At the DFT (LDA) level, K3BO3 in P63/m (remark: doubtful) shows a hole mass (harmonic mean over directions) of 8.020 m_e. At the DFT-PBEsol level, YSc2AlN4 in R-3m (+1.6% biaxial strain in the (10-10) plane, other dimensions held) (remark: without LO-TO splitting) shows a highest zone-center phonon frequency of 643 cm-1. According to PET-MAD-S 1.6+D3(BJ) (machine-learned potential), monoclinic nitrogen dioxide (at 4 GPa) (remark: without LO-TO splitting) has a highest zone-center phonon frequency of 1812 cm-1. As measured, NO2 (Im-3) at ambient pressure has a highest zone-centre phonon of 1724 cm⁻¹ (Raman). According to sX-LDA, HfZr2Cu in P4/mmm (+0.8% biaxial strain in the (001) plane) has a density of states within about 0.2 eV of the Fermi level of 0.791 states/eV per atom and a mean Fermi velocity of 3.254 10⁵ m/s. According to mBEEF, ZnAlPS in R3m has a hole mass (harmonic mean over directions) of 0.404 m_e. At the HSE06+D3(BJ) level, V3Te2 in I4/mmm shows a volume of 17.4 Å³/atom. At the MS-B86bl level, CaF2-type cobalt disilicide shows a calculated band gap of 0.00 eV. At the DFT-r2SCAN level, Al2B3N5 in R3m (-0.75% biaxial strain in the (0001) plane) (remark: without LO-TO splitting) shows a highest zone-center phonon frequency of 1231 cm-1. According to DFT-HSE06, HfV2AlIn3 in Fmm2 has a calculated band gap of 0.00 eV. According to DFT (LDA), In2AlAs2Bi in Imm2 has a formation energy of -0.14 eV/atom. According to PET-OMat-S (machine-learned potential), ordered In0.5Al0.5BP2 in Pm has a shear modulus (Hill average) of 55.51 GPa, a Young's modulus (Hill average) of 138.3 GPa, a highest zone-centre vibration of the computed cell of 704.8 cm⁻¹, a Poisson's ratio (Hill average) of 0.246, a Vickers hardness (empirical estimate) of 8.381 GPa and a longitudinal speed of sound in a polycrystal of 6.890 km/s. At the r2SCAN-L level, Hf2B3C in Imm2 shows a density of states within about 0.2 eV of the Fermi level of 0.286 states/eV per atom. At the DFT-r2SCAN level, SrTa2S5O in Cm (+2% uniaxial strain along [001]) shows a calculated smallest direct gap of 1.586 eV. At the DFT-HSE06 level, Nb2W3Mo4 in P-3m1 shows a formation energy of -0.11 eV/atom. At the DFT (LDA) level, RhCoP in P4/nmm shows a formation energy of -0.75 eV/atom. At the GAM level, ordered In0.5Ga0.5Te in Cm (remark: doubtful: it relaxed to a cell whose proportions differ from the given one's by over 8%) shows a highest zone-centre vibration of the computed cell of 200.5 cm⁻¹. According to r2SCAN+D3(BJ), Mo5Sn in Cmmm has a volume of 16.1 Å³/atom. According to GW (G₀W₀@r2SCAN), RbLi2BiBr3Cl3 in P1 (+1% biaxial strain in the (100) plane) has a calculated band gap of 5.74 eV. According to DFT-PBEsol, NiIn2 in Fm-3m (on the lattice of AuIn2) has a density of states within about 0.2 eV of the Fermi level of 0.560 states/eV per atom, a mean Fermi velocity of 8.009 10⁵ m/s, a largest spin moment on one atom of 0.000 μB, a Drude plasma energy (mean over directions) of 6.466 eV and a resistivity times mean free path, ρλ (mean over directions) of 9.866 10⁻¹⁶ Ω m². At the DFT-r2SCAN level, MgCu2GeTeSe3 in Cm shows a volume of 24.0 Å³/atom. According to PET-MAD-S 1.6 (machine-learned potential), CdY3N in Pm-3m has a lowest optical phonon at the zone centre (negative if imaginary) of 111.4 cm⁻¹. According to r2SCAN+rVV10, Pb2SeBr2 in R-3m has a hole mass (harmonic mean over directions) of 0.527 m_e. At the r2SCAN+rVV10 level, PtSnSeS2 in C2/m shows a shortest distance from S to its first shell of neighbours of 2.345 Å and a longest distance from S to its first shell of neighbours of 2.441 Å. According to DFT-PBEsol, MgTaPt6 in Cmmm has a bulk modulus of 247 GPa.